Computed values

HSE06+D3 predicts that trigonal Li2ThP2 in P-3m1 (remark: without LO-TO splitting) has a maximum zone-center phonon frequency (no LO-TO splitting) of 420 cm⁻¹.
r2SCAN+rVV10 predicts that rhombohedral KGe2SbTe4 in R-3m (remark: without LO-TO splitting) has a maximum zone-center phonon frequency (no LO-TO splitting) of 175 cm⁻¹.
r2SCAN+rVV10 predicts that tetragonal lead(II) sulfide in I41/amd (remark: without LO-TO splitting) has a maximum zone-center phonon frequency (no LO-TO splitting) of 272 cm⁻¹. In the lab, PbS (Fm-3m) shows a highest zone-centre phonon of 65 cm⁻¹ (at 300 K).
r2SCAN meta-GGA gives monoclinic trilithium hexafluoroaluminate in C2/m (remark: without LO-TO splitting) a maximum zone-center phonon frequency (no LO-TO splitting) of 651 cm⁻¹.
r2SCAN meta-GGA gives hexagonal Tb3AuSnS7 in P63 (remark: without LO-TO splitting) a maximum zone-center phonon frequency (no LO-TO splitting) of 391 cm⁻¹.
r2SCAN+rVV10 predicts that monoclinic CsI2O5F in Cm (remark: without LO-TO splitting) has a maximum zone-center phonon frequency (no LO-TO splitting) of 842 cm⁻¹.
r2SCAN meta-GGA gives hexagonal KMg2F5 in P-62m (remark: without LO-TO splitting) a maximum zone-center phonon frequency (no LO-TO splitting) of 557 cm⁻¹.
r2SCAN meta-GGA predicts that orthorhombic CsAsO3 in Cmc21 (remark: without LO-TO splitting) has a maximum zone-center phonon frequency (no LO-TO splitting) of 940 cm⁻¹.
DFT (PBEsol) gives monoclinic Na3Pb2Cl7 in Cm (remark: without LO-TO splitting) a maximum zone-center phonon frequency (no LO-TO splitting) of 226 cm⁻¹.
r2SCAN+rVV10 gives tetragonal Tl2BaI4 in I4/mmm (remark: without LO-TO splitting) a maximum zone-center phonon frequency (no LO-TO splitting) of 90 cm⁻¹.
r2SCAN+rVV10 gives cubic K4Si3B3O12Cl in P-43n (remark: without LO-TO splitting) a maximum zone-center phonon frequency (no LO-TO splitting) of 1169 cm⁻¹.
r2SCAN+rVV10 predicts that cubic Ga4GeS4 in Pa-3 (remark: without LO-TO splitting) has a maximum zone-center phonon frequency (no LO-TO splitting) of 376 cm⁻¹.
r2SCAN+rVV10 predicts that tetragonal lithium tetrafluoroaluminate in I-4 (remark: without LO-TO splitting) has a maximum zone-center phonon frequency (no LO-TO splitting) of 793 cm⁻¹.
r2SCAN+rVV10 predicts that monoclinic NaSbP2Se6 in P21 (remark: without LO-TO splitting) has a maximum zone-center phonon frequency (no LO-TO splitting) of 514 cm⁻¹.
r2SCAN+rVV10 gives orthorhombic Li2GeTe2 in Pmn21 (remark: without LO-TO splitting) a maximum zone-center phonon frequency (no LO-TO splitting) of 403 cm⁻¹.
r2SCAN+rVV10 gives orthorhombic SbTeBr in Pnma (remark: without LO-TO splitting) a maximum zone-center phonon frequency (no LO-TO splitting) of 180 cm⁻¹.
r2SCAN meta-GGA gives orthorhombic NaIOF2 in Cmcm (remark: without LO-TO splitting) a maximum zone-center phonon frequency (no LO-TO splitting) of 565 cm⁻¹.
HSE06 hybrid DFT gives tetragonal GaAlP2 in P-4m2 (remark: without LO-TO splitting) a maximum zone-center phonon frequency (no LO-TO splitting) of 441 cm⁻¹.
HSE06 hybrid DFT gives orthorhombic magnesium diselenite in Pbcn (remark: without LO-TO splitting) a maximum zone-center phonon frequency (no LO-TO splitting) of 939 cm⁻¹.
r2SCAN+rVV10 predicts that rhombohedral lutetium oxyfluoride in R-3m (remark: without LO-TO splitting) has a maximum zone-center phonon frequency (no LO-TO splitting) of 538 cm⁻¹.
DFT (PBEsol) gives hexagonal CsLaO2 in P63/mmc (remark: without LO-TO splitting) a maximum zone-center phonon frequency (no LO-TO splitting) of 422 cm⁻¹.
r2SCAN+rVV10 predicts that monoclinic KI2O5F in Cm (remark: without LO-TO splitting) has a maximum zone-center phonon frequency (no LO-TO splitting) of 835 cm⁻¹.
r2SCAN+rVV10 predicts that defect chalcopyrite HgAl2S4 (remark: without LO-TO splitting) has a maximum zone-center phonon frequency (no LO-TO splitting) of 460 cm⁻¹.
r2SCAN+rVV10 gives trigonal rubidium hexafluoroplumbate in P-3m1 (remark: without LO-TO splitting) a maximum zone-center phonon frequency (no LO-TO splitting) of 516 cm⁻¹.
r2SCAN meta-GGA predicts that B1 table salt (remark: without LO-TO splitting) has a maximum zone-center phonon frequency (no LO-TO splitting) of 171 cm⁻¹. In experiments on NaCl (Fm-3m), the highest zone-centre phonon is 164 cm⁻¹ (film, far-infrared transmission).
r2SCAN meta-GGA predicts that rhombohedral LuGaF6 in R-3 (remark: without LO-TO splitting) has a maximum zone-center phonon frequency (no LO-TO splitting) of 636 cm⁻¹.
DFT (PBEsol) predicts that orthorhombic RbNaTa2O6 in Pmm2 (remark: without LO-TO splitting) has a maximum zone-center phonon frequency (no LO-TO splitting) of 884 cm⁻¹.
r2SCAN meta-GGA predicts that cinnabar mercuric telluride (remark: without LO-TO splitting) has a maximum zone-center phonon frequency (no LO-TO splitting) of 177 cm⁻¹. As measured, HgTe (zinc blende, F-43m) has a highest zone-centre phonon of 116 cm⁻¹ (film, 1.5 K, resonant Raman scattering).
r2SCAN meta-GGA gives rhombohedral potassium tetrahydroborate in R3m (remark: without LO-TO splitting) a maximum zone-center phonon frequency (no LO-TO splitting) of 2408 cm⁻¹. In experiments on KBH4 (Fm-3m), the highest zone-centre phonon is 2312 cm⁻¹ (powder, 295 K, Raman).
r2SCAN meta-GGA predicts that tetragonal Ba2HfTiO6 in P4mm (remark: without LO-TO splitting) has a maximum zone-center phonon frequency (no LO-TO splitting) of 761 cm⁻¹.
HSE06 hybrid DFT gives hexagonal FrLaO2 in P63/mmc (remark: without LO-TO splitting) a maximum zone-center phonon frequency (no LO-TO splitting) of 433 cm⁻¹.
r2SCAN meta-GGA predicts that triclinic bismuth sodium titanate in P1 (remark: without LO-TO splitting) has a maximum zone-center phonon frequency (no LO-TO splitting) of 888 cm⁻¹.